DFT results

With PBEsol, we obtain for ZrWSi in Ima2, no. 46 a lattice constant a of 5.106 Å, a lattice constant b of 6.242 Å, a lattice constant c of 6.149 Å, a density of 10.28 g/cm³, a mean distance to the nearest neighbour of 2.611 Å and a shortest distance between two atoms of 2.553 Å.

Calculations on IrCoSi2 in P2_1, no. 4 with PBE yield a lattice constant a of 4.598 Å, a lattice constant b of 4.631 Å, a lattice constant c of 4.624 Å, a density of 10.37 g/cm³, a mean distance to the nearest neighbour of 2.373 Å and a β of the conventional cell of 90.09 °.

Calculations on an O_C center in Nb2CP MAX phase (1 in 8) with r²SCAN yield a lattice constant a of 3.310 Å, a lattice constant c of 11.52 Å, a mean distance from the doped site to its 6 nearest neighbours of 2.323 Å and a change in volume per atom of 0.141 %.

With r²SCAN, we obtain for a Nb_Re center in cubic ReO3 (1 in 8) a lattice constant a of 3.781 Å, a mean distance from the doped site to its 6 nearest neighbours of 1.941 Å and a change in volume per atom of 1.227 %.

Calculations on ε-Ag3Sn in Pmmn with PBE yield a lattice constant a of 4.876 Å, a lattice constant b of 6.059 Å, a lattice constant c of 5.259 Å, a density of 9.454 g/cm³, a mean distance to the nearest neighbour of 2.985 Å and a shortest distance between two atoms of 2.980 Å. In experiments on it, a = 4.78, b = 5.968, c = 5.184 Å (diffraction, on the paper's own axes) and the density is 9.93 g/cm³ (Cu3Ti type (oP8)).

With PBEsol, we obtain for Sn2PbSeTe2 in P3m1 a lattice constant a of 4.396 Å, a lattice constant c of 10.82 Å, a density of 7.142 g/cm³, a mean distance to the nearest neighbour of 3.062 Å and a shortest distance between two atoms of 2.952 Å.

With PBE, we obtain for a Nb_Ta center (site 4 of 4) in Ta3S2 in Aem2, no. 39 (1 in 24) a lattice constant a of 7.528 Å, a lattice constant b of 17.39 Å, a lattice constant c of 5.648 Å, a mean distance from the doped site to its 3 nearest neighbours of 2.475 Å and a change in volume per atom of 0.056 %.

Calculations on a (110)-oriented film of CoTi (about 12 Å thick) with PBEsol yield a lattice constant a of 2.937 Å, a lattice constant b of 4.153 Å, a mean distance to the nearest neighbour of 2.472 Å and a height between the outermost atoms of 10.43 Å.

With PBE, we obtain for Cu3Au-type MnZn3 (remark: not the ground state) a lattice constant a of 3.805 Å, a density of 7.569 g/cm³, a mean distance to the nearest neighbour of 2.690 Å and a shortest distance between two atoms of 2.690 Å. Measurements on it find a = 3.85 Å (L1_2, alpha, stable below 320 C).

With PBEsol, we obtain for Ni substituting for Ti in SrTiO3 in Pm (1 in 6) a lattice constant a of 3.867 Å, a lattice constant b of 3.870 Å, a lattice constant c of 3.866 Å, a mean distance from the doped site to its 6 nearest neighbours of 1.889 Å and a change in volume per atom of -2.280 %.

Calculations on W2S3Se in Pm, no. 6 with PBE+D3(BJ) yield a lattice constant a of 5.517 Å, a lattice constant b of 3.188 Å, a lattice constant c of 6.403 Å, a density of 8.351 g/cm³, a mean distance to the nearest neighbour of 2.428 Å and a β of the conventional cell of 106.6 °.

Calculations on a 2D sheet of InGaSe2 with PBEsol yield a lattice constant a of 3.863 Å, a lattice constant b of 6.687 Å, a mean distance to the nearest neighbour of 2.554 Å, a height between the outermost atoms of 5.094 Å and a mean distance from Se to its 3 nearest neighbours of 2.556 Å.

Calculations on MoWN2 in P3m1, no. 156 with PBEsol yield a lattice constant a of 2.836 Å and a lattice constant c of 11.41 Å.

Calculations on L21 LaCu2In with PBEsol yield a lattice constant a of 6.775 Å. Measurements on it find a = 6.856 Å (diffraction).

With PBE, we obtain for wurtzite AlP in P63mc a lattice constant a of 3.888 Å and a lattice constant c of 6.375 Å.

With PBE, we obtain for vacancy-ordered double perovskite Cs2PbCl6 in Fm-3m a lattice constant a of 10.84 Å, a density of 3.576 g/cm³, a mean distance to the nearest neighbour of 2.853 Å and a shortest distance between two atoms of 2.573 Å. Measurements on Cs2PbCl6 (Fm-3m) find a = 10.44 Å (K2PtCl6 type (J1_1)).